First-principles data

Li3InO2 [Cmme] was studied in LDA (remark: doubtful: it relaxed to a cell whose proportions differ from the given one's by over 8%), where its cell volume per atom equals 13.4 Å^3/atom.

Ti4GeSi3 [R3] was studied in PET-OMat-S (machine-learned potential), where its wavenumber of the lowest-lying optical phonon at the Brillouin zone centre (negative if imaginary) equals 78.18 cm^-1.

diamond (C) ((001) plane strained biaxially by +1.5%) was studied in LDA, where its cell volume per atom equals 5.7 Å^3/atom. As measured, unstrained C (Fd-3m) has a volume of 5.67 Å³/atom (313 K, diffraction).

FeBr3 [R-3] was studied in vdW-DF2 (remark: not the ground state), where its net spin moment equals 1.24 Bohr magnetons per atom.